Computed values

compound, space group, case, theory, remark, result, observed
Pd2Pt, P-3m1, -, optB88-vdW, -, lowest optical phonon frequency at Γ (imaginary shown as negative) 72.57 cm^-1, -
AlGa2Ni2, P-3m1, -, PBEsol+DMFT, -, calculated energy gap 0.00 eV, -
CsRbLi2Zn2O4, C222, -, PBEsol, -, incompressibility 55 GPa, -
CuNiPb2, P-3m1, -, PBEsol, -, lowest optical phonon frequency at Γ (imaginary shown as negative) 90.47 cm^-1, -
CuNb, P4/mmm, -, r2SCAN+SOC, -, atomic volume 14.8 Å³ per atom, -
YScAl2N4, P4mm, -, r²SCAN, -, E_f -1.53 eV/atom, -
MgNiP, P-6m2, -, LDA, -, E_f -0.63 eV/atom, -
Al2As3In3Sb2, R3m, "+2% [1-100] uniaxial strain, lateral dimensions fixed", r2SCAN0+SOC, -, "calculated direct gap E_g,dir 0.802 eV; E_strain 3.978 meV atom⁻¹; longitudinal stress in uniaxial tension (+) or compression (−) 2.220 GPa", -
TeAsCl, P3m1, -, AFQMC, -, cohesive energy 2.608 eV/atom, -
Co3V2, I4/mmm, -, PBEsol+SOC, -, electronic DOS in a window of about ±0.2 eV centered on the Fermi energy 1.018 states/eV per atom; largest on-site spin moment 1.153 μB; maximum magnitude of the site-projected orbital moment 0.051 μB, -
zinc-blende GaN, -, -, HSE06, doubtful: it includes the strain energy of another functional's geometry, energy relative to wurtzite 8.85 meV atom⁻¹, -
Cd6Se5Te, P31m, -, PBEsol, -, atomic volume 29.1 Å³ per atom, -
Ge, P4_32_12, "under biaxial strain of +3% in the (001) plane, other dimensions fixed", GFN1-xTB (tight binding), -, E_strain 19.34 meV atom⁻¹; average in-plane stress (σ_xx + σ_yy)/2 (tensile > 0) 4.238 GPa, -
HfIrSn, F-43m, -, optB88-vdW, -, electronic DOS in a window of about ±0.2 eV centered on the Fermi energy 1.360 states/eV per atom; average Fermi velocity 2.530 10⁵ m/s, -
CoSe2Ti6, P-62m, -, SCAN, -, electronic DOS in a window of about ±0.2 eV centered on the Fermi energy 0.648 states/eV per atom, -
Zn6SeTe5, P-4m2, -, HSE06, -, average electron effective mass 0.13 m_e, -
TaNbNi6, Cmmm, -, LDA, -, electronic DOS in a window of about ±0.4 eV centered on the Fermi energy 0.449 states/eV per atom; mixing energy relative to TaNi3 and NbNi3 in the I4/mmm structure 0.098 meV atom⁻¹, -
Ga3LaSc2, P4/mmm, -, r²SCAN, -, lattice parameter a 3.468 Å; c 10.53 Å; mass per unit volume 5.740 g/cm3; mean nearest-neighbor separation 2.958 Å; minimum first-shell distance around Ga 2.893 Å; distance from Ga to its farthest first-shell neighbor 3.468 Å, -
Cs2Mg2Au2SeS3, Cm, -, PBEsol, -, atomic volume 26.9 Å³ per atom, -
HfMo2N, Cmmm, -, HSE06, -, atomic volume 14.4 Å³ per atom, -
CaO4Sr, C2, (001)-plane biaxial strain: -1.5%, PBEsol, -, calculated energy gap 2.86 eV, -
As2GeTe4, R-3m, -2.4% [1-100] uniaxial strain, r2SCAN+rVV10, -, atomic volume 27.5 Å³ per atom, -
Ga2S2Te2Zn, C2, -, r²SCAN, -, atomic volume 26.0 Å³ per atom, -
InP, -, (110)-plane biaxial strain: +1%, PBEsol, -, atomic volume 25.7 Å³ per atom, unstrained InP (F-43m): volume = 25.27 Å³/atom (diffraction)
Au2HfSc2, P-3m1, -, PBEsol, -, electronic DOS in a window of about ±0.2 eV centered on the Fermi energy 1.081 states/eV per atom; polycrystalline shear modulus in the Voigt-Reuss-Hill approximation 24.87 GPa; Young's modulus (Voigt–Reuss–Hill average) 69.19 GPa; elastic stiffness coefficient c11 145.7 GPa; elastic stiffness coefficient c12 105.9 GPa; elastic stiffness coefficient c13 81.85 GPa, -
Zr4Ru, I4/m, -, PBEsol+DMFT, -, long-time d-shell moment in the paramagnet (maximum over sites) 0.076 μB; max. instantaneous d moment 1.482 μB; quasiparticle mass renormalisation 1.019, -
BaCl6CsGa, P312, -, r²SCAN, without LO-TO splitting, highest Γ-point phonon frequency 272 cm^-1, -
F6GaRb3, P-1, -, WC, doubtful, orientationally averaged effective hole mass (harmonic average) 4.978 m_e, -
CuH2K, I-42d, -, PBEsol, -, ε_s 10.1, -
Cd2Hg2S2SeTe, Pm, "+2% [010] uniaxial strain, lateral dimensions fixed", PBEsol, -, lowest optical phonon frequency at Γ (imaginary shown as negative) 18.82 cm^-1, -
Hf3MgN4, Pm-3m, [001]–[110] shear strain: +3.6%, HSE06, without LO-TO splitting, highest Γ-point phonon frequency 565 cm^-1, -
Cl6SrTh, R-3, [11-20]–[0001] shear strain: +1.5%, HSE06, "doubtful: the k-points may have missed a band edge, or a crossing of bands", calculated energy gap 6.64 eV, -